We ran r²SCAN on YZnSi [I4₁md] and found that its formation energy per atom is -0.72 eV per atom.

When Pt₆Cd₃Ag [Pm] is calculated with HSE, the calculated energy gap is 0.00 eV.

We ran GGA-PBEsol on GaBP2 [P-4m2] and found that its compression modulus is 117 GPa.

We ran r²SCAN on AlB5N6 [P3m1] (at 10 GPa) and found that its lattice parameter a is 2.619 Å, its unit-cell parameter c is 13.04 Å, its volumetric mass density is 3.540 g cm⁻³, its avg. NN distance r_NN is 1.563 Å, its d_min(B–first shell) is 1.517 Å and its first-shell B bond distance (max.) is 1.602 Å.

When ScAg₅ [F4̄3m] is calculated with GGA-PBEsol, the lowest zone-center optical phonon frequency (negative if imaginary) is -26.01 cm^-1.

When Mg₂SiO₄ [Cmc2₁] is calculated with LC-ωPBE, the atomic volume is 8.6 Å³ per atom. When Mg2SiO4 (Pnma) is measured, the volume is 10.37 Å³/atom (diffraction).

We ran r2SCAN+D4 on Ba₃In₂As₄ [C2/c] and found that its harmonic average of the effective mass of holes over crystal directions is 0.337 m_e.

When Zr2SiAsTe2 [P-4m2] (+2.25% biaxial strain in the (001) plane) is calculated with r2SCAN+rVV10, the calculated energy gap is 0.00 eV.

When Bi₂O₂S [P3̄m1] is calculated with PET-OMat-S+D3(BJ) (machine-learned potential), the atomic volume is 18.3 Å³ per atom.

We ran HSE on Rb₃CuI₂ [Immm] (biaxially strained by +1% in the (001) plane) (remark: without LO-TO splitting) and found that its highest-frequency Γ mode without LO–TO splitting is 71 cm^-1.

We ran PET-OMat-S (machine-learned potential) on Sc₄RuAg₃ [P4/mmm] (remark: without LO-TO splitting) and found that its highest-frequency Γ mode without LO–TO splitting is 287 cm^-1.

We ran r²SCAN on AlBN₂ [R3m] (biaxially strained by +3% in the (0001) plane) (remark: without LO-TO splitting) and found that its highest-frequency Γ mode without LO–TO splitting is 1022 cm^-1.

We ran RPA@r2SCAN on KN3 [R-3m] and found that its formation energy per atom is 0.00 eV per atom. In experiments on KN3 (I4/mcm), the formation enthalpy is -0.33 kcal/mol.

When YSc2InN [P4/mmm] (+1.5% uniaxial strain along [110], other dimensions held) is calculated with GGA-PBEsol (remark: without LO-TO splitting), the highest-frequency Γ mode without LO–TO splitting is 480 cm^-1.

We ran PET-OMat-S (machine-learned potential) on Ti₂CuGe [P4/mmm] and found that its formation energy per atom is -0.37 eV per atom.

We ran r²SCAN on Ga₄PBi₂Sb [R3m] and found that its formation energy per atom is -0.11 eV per atom.

We ran SCAN+rVV10 on AuInSn [P4₂/mmc] and found that its atomic volume is 23.4 Å³ per atom.

We ran GGA-PBEsol on CdPbGeO₄ [Pmc2₁] and found that its lowest zone-center optical phonon frequency (negative if imaginary) is 54.62 cm^-1.

When In3Ga2P4Sb [R3m] is calculated with GFN1-xTB (tight binding), the atomic volume is 25.9 Å³ per atom.

We ran GGA-PBEsol on Ni5AuSn6 [R-3] (at 4 GPa) (remark: without LO-TO splitting) and found that its highest-frequency Γ mode without LO–TO splitting is 274 cm^-1.

When LaZnGa [Imm2] is calculated with r²SCAN, the atomic volume is 22.5 Å³ per atom.

We ran HSEsol on Mg₂Sb₂O₇ [C2/m] and found that its atomic volume is 13.4 Å³ per atom.

We ran LDA on K₂MgGeSe₄ [I4̄2m] (biaxially strained by +3.6% in the (110) plane) and found that its atomic volume is 26.2 Å³ per atom.

When Ge₂SnN₄ [R3m] is calculated with GGA-PBEsol (remark: doubtful), the static dielectric constant ε_0 is 17.8.